Task: estimate the PW91 result for Li1 Mn1 O4 P1 in Fdd2 (remark: not the ground state).
Answer: cell volume per atom 10.9 Å³ per atom
Experiment gives Li1 Mn1 O4 P1 (Pnma) a volume of 10.81 Å³/atom (diffraction).

Task: estimate the rVV10 result for cubic SrZrO3 in Pm-3m (at 4.5 GPa).
Answer: bulk modulus B0 175 GPa
In experiments on SrZrO3 (Pnma) at ambient pressure, the bulk modulus is 157 GPa (powder, quoted from McKnight et al. and Knight and Bull).

Q: What does DFT-PBEsol give for HfVN2F2 in Pm (+2.25% shear strain between [100] and [010]) (remark: doubtful)?
A: The shear stress component is -0.629 GPa.

Q: What does DFT (LDA) give for Al1 Ge1 Nb1 O8 Si1 in I4̄m2?
A: The effective mass of electrons is 1.54 mₑ.

Q: What does DFT-PBEsol give for Au1 Na1 O8 Re2 in I4̄ (under 1.5 GPa pressure) (remark: doubtful)?
A: The hole effective mass (harmonic mean over directions) is 4.071 mₑ.

Task: estimate the PET-MAD-S 1.6 (machine-learned potential) result for Bi1 Ga1 Ge2 Te5 in P3m1 (remark: doubtful: it includes the strain energy of another functional's geometry).
Answer: formation energy per atom -0.15 eV per atom

Task: estimate the DFT-PBEsol result for Pb2 S1 Se1 in Pmmn.
Answer: lowest zone-centre optic mode frequency (negative when imaginary) 36.98 cm-1

Q: What does DFT-PBEsol give for Ca2 Cl2 O2 Zn1 in I4/mmm (remark: doubtful)?
A: The effective mass of electrons is 0.76 mₑ.

Task: estimate the DFT-PBE result for Co1 Ru1 Sn2 in P6/mmm.
Answer: average DOS within approximately ±0.4 eV of the Fermi level 0.858 states/eV per atom, spin polarisation of the electronic states near the Fermi level -18.91 % and maximum atom-resolved spin moment 0.794 Bohr magnetons

Q: What does MS2 give for a sheet of TaS2 (-1% biaxial strain in its plane)?
A: The vacuum work function is 5.15 eV.

Task: estimate the PET-OMat-S (machine-learned potential) result for Ag3 Nb1 S2 Te2 in Cmm2 (remark: without LO-TO splitting).
Answer: top zone-centre optical mode 382 cm-1

Q: What does DFT-PBE give for Hf1 O6 Sn1 Sr2 in Fm3̄m?
A: The cell volume per atom is 14.0 Å³ per atom.

Task: estimate the DFT-r2SCAN result for Ag2 Cr1 F7 Mn1 in Imma.
Answer: calculated Eg sampled on the k-grid (possibly larger than the full-zone gap, set to 0 when less than 0.1 eV) 0.70 eV

Q: What does DFT-PBEsol give for wurtzite AlAs in P6₃mc?
A: The cell volume per atom is 23.0 Å³ per atom.
When AlAs (F-43m) is measured, the volume is 22.67 Å³/atom (diffraction).

Q: What does DFT-PBEsol give for body-centered cubic Nb?
A: The average DOS within approximately ±0.2 eV of the Fermi level is 1.465 states/eV per atom, the average band velocity magnitude at EF is 5.782 10⁵ m/s, the Hill-averaged shear modulus GH is 30.45 GPa, the VRH-averaged elastic modulus E is 86.60 GPa, the single-crystal elastic constant C11 is 266.5 GPa and the single-crystal elastic constant C12 is 143.8 GPa.
As measured, it has a shear modulus of 37.5 GPa (bcc), a Young's modulus of 104.9 GPa (bcc, polycrystal, 298 K), a C11 of 236 GPa (bcc, single crystal) and a C12 of 135 GPa (bcc).

Task: estimate the revPBE result for rock-salt NaCl in Fm-3m (+1% uniaxial strain along [001]).
Answer: lowest zone-centre optic mode frequency (negative when imaginary) 118.0 cm-1

Task: estimate the LAK result for Ga2 Nb1 Ni9 in P4/mmm (remark: doubtful: the average over energy may be far from the value at the Fermi level itself, and can even change the other way).
Answer: average DOS within approximately ±0.4 eV of the Fermi level 0.516 states/eV per atom

Task: estimate the DFT-PBEsol result for Pb2SbI in P3m1.
Answer: formation energy per atom -0.28 eV per atom

Task: estimate the DFT-PBE result for Al2 La1 O6 Y1 in R32 (biaxially strained by -1% in the (0001) plane).
Answer: calculated Eg (direct) 4.631 eV

Task: estimate the DFT-r2SCAN result for CaPbHf2O6 in P4/mmm.
Answer: calculated VBM–CBM gap 3.41 eV

Q: What does DFT-PBEsol give for As3 Cd1 Cs1 O6 in R3?
A: The Hill-averaged shear modulus GH is 11.58 GPa, the VRH-averaged elastic modulus E is 30.17 GPa, the single-crystal elastic constant C11 is 32.91 GPa, the single-crystal elastic constant C12 is 17.63 GPa and the single-crystal elastic constant C13 is 16.39 GPa.

Q: What does B3LYP give for Al1 In1 N2 in P3m1 (under 3 GPa pressure)?
A: The calculated Eg (direct) is 2.490 eV.
In experiments on Al0.5In0.5N (alloy, wurtzite, P63mc), the optical gap is 2.56 eV (film, sputtered on sapphire, degenerate n-type 10^20-10^21 cm-3, Burstein-Moss shifted).

Task: estimate the MS2 result for Br3 Ca2 P1 Sn1 in P4/mmm (remark: doubtful: the k-mesh, or the interpolation on it, may be too coarse).
Answer: average DOS within approximately ±0.2 eV of the Fermi level 0.103 states/eV per atom

Q: What does PET-OMat-S+D3(BJ) (machine-learned potential) give for AlBNP in P-6m2 (+1% uniaxial strain along [11-20])?
A: The strain-induced change in total energy is 1.552 meV per atom and the uniaxial stress (tension positive) is 3.571 GPa.